Calculated properties

| Crystal | Symmetry | Case | Functional | Remark | Calculated E_gap [eV] | observed |
|---|---|---|---|---|---|---|
| beta-sodium thiophosphate | - | +3% uniaxial strain along [111] | PBEsol | - | 2.09 | unstrained Na3PS4 (P-421c): band gap 4.05 eV (powder, UV-vis diffuse reflectance) |
| hcp magnesium | P63/mmc, hexagonal | +1% biaxial strain in the (0001) plane | RPBE | - | 0.00 | unstrained Mg (hex, P63/mmc): band gap 0 eV (a metal, no gap) |
| K4ZnAsP | R3m | +1.5% uniaxial strain along [11-20] | r2SCAN | - | 1.19 | - |
| zinc blende gallium phosphide | - | - | GW (G₀W₀@PBEsol) | - | 2.18 | band gap 2.24 eV (300 K) |
| ordered Sc0.5In0.5N | Imma, orthorhombic | - | PBE0+D3(BJ)-ATM | - | 2.28 | - |
| ordered TiPtGe0.5Si0.5 | R3m, rhombohedral | +2% biaxial strain in the (11-20) plane, other dimensions held | optB88-vdW | - | 0.87 | - |
| ordered Hf0.25Zr0.75O2 | P-4m2, tetragonal | +1.6% biaxial strain in the (001) plane | GW (G₀W₀@PBE) | - | 5.31 | - |
| Sc2YN3 | P-3m1, trigonal | -2.4% biaxial strain in the (0001) plane | PBE | - | 0.00 | - |
| AlGa2P3 | P3m1, trigonal | +1.2% uniaxial strain along [1-100] | HSE06@PBE | - | 2.20 | - |
| B-Nb2O5 | C2/c | - | r2SCAN | - | 2.98 | Nb2O5 (phase not stated): band gap 3.4 eV (approximate) |
| SrAu2O4 | I41/a | - | HSE06@PBE | - | 3.23 | - |
| GaAl6P7 | R3m | +3% uniaxial strain along [1-100] | PBEsol | - | 1.24 | - |
| AlP | F-43m | on the lattice of AlAs | SCAN | - | 2.09 | unstrained AlP (F-43m): band gap 2.5 eV (4 K, excitonic edge of the indirect gap) |
| bismuth tantalate | Pmn21, orthorhombic | - | PBE0@PBE | - | 4.23 | BiTaO4 (phase not stated): band gap 2.7 eV |
| rubidium hexafluorostannate | Fm-3m, cubic | - | PBEsol+D3 | - | 5.23 | - |
| bismuth disulfide | C2/m, monoclinic | - | LDA | - | 0.90 | optical gap 1.1 eV (at an unstated temperature, by UV-Vis-NIR spectroscopy) |
| strontium chloride | Pnnm, orthorhombic | - | GW (G₀W₀@PBE) | - | 7.93 | SrCl2 (Fm-3m): band gap 7.5 eV (Cl K and L2) |
| ZnSnS2 | P-6m2, hexagonal | - | HSE06@PBE | - | 1.23 | - |
| NbBiY2O7 | Imma, orthorhombic | - | PBE | - | 2.14 | - |
| CdB4Ga | Pmmm | - | PBEsol | - | 0.00 | - |
| HfZrGe2O8 | I-4 | - | optB88-vdW | - | 3.63 | - |
| wurtzite BeTe | P63mc | - | HSE06@PBE | - | 2.83 | BeTe (F-43m): band gap 2.8 eV |
| Ga3Al2As4Sb | R3m | - | LDA | doubtful: so small a gap may close between the k-points | 0.03 | - |
| GaIn6Sb | P-6m2, hexagonal | - | LDA+SOC | - | 0.00 | - |
| ordered W0.5Mo0.5S0.5Te1.5 | P3m1, trigonal | +2% uniaxial strain along [1-100] | LDA | - | 0.18 | - |
| HfSSe | - | sheet, +2% biaxial strain in its plane | HSE06@PBE | - | 1.91 | - |
| SnMgO2 | Imma, orthorhombic | -3.6% uniaxial strain along [010], other dimensions held | HSE06@PBE | - | 2.09 | - |
| SbAsTa2O8 | P1 | - | HSE06@PBE | - | 3.85 | - |
| TiSiC2 | P3m1, trigonal | -0.75% biaxial strain in the (0001) plane | PBEsol | - | 1.03 | - |
| YSi2TaO8 | I-4m2, tetragonal | - | PBE0@PBE | - | 6.04 | - |
| CdPbS2 | P3m1, trigonal | at 4 GPa | PBE0@PBE | - | 2.19 | - |
| lithium bromide | - | isolated sheet, +3.2% biaxial strain in its plane | PBEsol | - | 5.12 | - |